Calculated properties

r2SCAN meta-GGA gives cubic RhNi7 intermetallic in Fm-3m, cubic a C44 of 146.2 GPa, a maximum local spin moment of 0.876 Bohr magnetons, an orbital magnetic moment of the most magnetic element of 0.055 Bohr magnetons, a Poisson's ratio from the Hill-averaged bulk and shear moduli of 0.291, a polycrystalline longitudinal elastic wave velocity v_l of 6.166 km s⁻¹ and an aggregate shear-wave velocity V_S of 3.346 km s⁻¹. r2SCAN meta-GGA gives cubic ScCoCuSn intermetallic in F-43m, cubic a C44 of 74.83 GPa, a Poisson's ratio from the Hill-averaged bulk and shear moduli of 0.329, a polycrystalline longitudinal elastic wave velocity v_l of 5.119 km s⁻¹, an aggregate shear-wave velocity V_S of 2.583 km s⁻¹ and a Debye characteristic temperature from elastic data of 347.0 K. HSE06 hybrid DFT gives hexagonal MnMoP2 (manganese molybdenum phosphide) in P6_3/mmc, hexagonal (remark: doubtful) a C44 of 85.19 GPa, a Poisson's ratio from the Hill-averaged bulk and shear moduli of 0.277, a polycrystalline longitudinal elastic wave velocity v_l of 6.222 km s⁻¹, an aggregate shear-wave velocity V_S of 3.456 km s⁻¹ and a Debye characteristic temperature from elastic data of 457.3 K. SevenNet-0 (machine-learned potential) gives tetragonal Ta8Pt intermetallic in I4/mmm, tetragonal a C44 of 19.48 GPa, a Poisson's ratio from the Hill-averaged bulk and shear moduli of 0.456, a polycrystalline longitudinal elastic wave velocity v_l of 3.755 km s⁻¹, an aggregate shear-wave velocity V_S of 1.074 km s⁻¹ and a Debye characteristic temperature from elastic data of 139.4 K. PET-OMat-S (machine-learned potential) predicts that tetragonal Mo2WGe2 (molybdenum tungsten germanide) in P4/mbm, tetragonal has a C44 of 108.6 GPa, a Poisson's ratio from the Hill-averaged bulk and shear moduli of 0.360, a polycrystalline longitudinal elastic wave velocity v_l of 5.045 km s⁻¹, an aggregate shear-wave velocity V_S of 2.358 km s⁻¹ and a Debye characteristic temperature from elastic data of 317.1 K. MACE-MPA-0 (machine-learned potential) gives tetragonal Zr4NbN4 (zirconium niobium nitride) in I4/m, tetragonal a C44 of 90.86 GPa, a Poisson's ratio from the Hill-averaged bulk and shear moduli of 0.294, a polycrystalline longitudinal elastic wave velocity v_l of 6.960 km s⁻¹, an aggregate shear-wave velocity V_S of 3.759 km s⁻¹ and a Debye characteristic temperature from elastic data of 529.6 K. MACE-MPA-0 (machine-learned potential) gives rhombohedral Cr2AlC (chromium aluminum carbide) in R3m, rhombohedral a C44 of 97.26 GPa, a Poisson's ratio from the Hill-averaged bulk and shear moduli of 0.258, a polycrystalline longitudinal elastic wave velocity v_l of 7.566 km s⁻¹, an aggregate shear-wave velocity V_S of 4.323 km s⁻¹ and a Debye characteristic temperature from elastic data of 641.7 K. Experimentally, Cr2AlC (211 MAX phase, P63/mmc) has a longitudinal speed of sound of 7550 m/s, or 7.55 km/s and a transverse speed of sound of 4770 m/s, or 4.77 km/s. Experimentally, Cr2AlC (P63/mmc) has a Poisson's ratio of 0.2 and a Debye temperature of 644 K (polycrystal, from elastic constants, ultrasonic speeds of sound). PET-MAD-S 1.6 (machine-learned potential) gives tetragonal LiCd2AlSe4 (lithium cadmium aluminum selenide) in I-4, tetragonal a C44 of 24.69 GPa, a Poisson's ratio from the Hill-averaged bulk and shear moduli of 0.315, a polycrystalline longitudinal elastic wave velocity v_l of 3.831 km s⁻¹, an aggregate shear-wave velocity V_S of 1.991 km s⁻¹ and a Debye characteristic temperature from elastic data of 225.0 K.